Calculated properties

GeSe [Cmcm] was studied in r2SCAN+D4, where its bulk elastic modulus equals 26 GPa. When GeSe (Pnma) is measured, the bulk modulus is 37.9 GPa. Within r2SCAN+U, orthorhombic Co3O8V2 is found to have a bulk elastic modulus of 132 GPa. Experimentally, it has a bulk modulus of 122 GPa (powder, high-pressure X-ray diffraction to 9.3 GPa). Within r2SCAN+rVV10, Te4Ti [P4/mcc] is found to have a bulk elastic modulus of 34 GPa. Cu2Si2Th [I4/mmm] was studied in DFT (r2SCAN), where its bulk elastic modulus equals 138 GPa. GeSe2 [Fd-3m] was studied in DFT (r2SCAN), where its bulk elastic modulus equals 46 GPa. Within DFT (r2SCAN), BiSc3Te2 [R-3m] is found to have a bulk elastic modulus of 66 GPa. Within r2SCAN+U, NiGeTeO6 [P312] is found to have a bulk elastic modulus of 160 GPa. In11S16 [P-4m2] was studied in DFT (r2SCAN), where its bulk elastic modulus equals 53 GPa.